Cs2KNiF6 (Fm-3m): theory against experiment

Lattice constant a. Measurements give 8.93 Å (powder). Calculations give 9.112 Å with PBE+U and 8.91 Å with r2SCAN.